Simulation summary

Compound; Space group; experiment; Functional; Volume per atom [Å^3/atom]
alpha-quartz germania; P3₂21; volume = 13.53 Å³/atom (diffraction); PBE; 14.4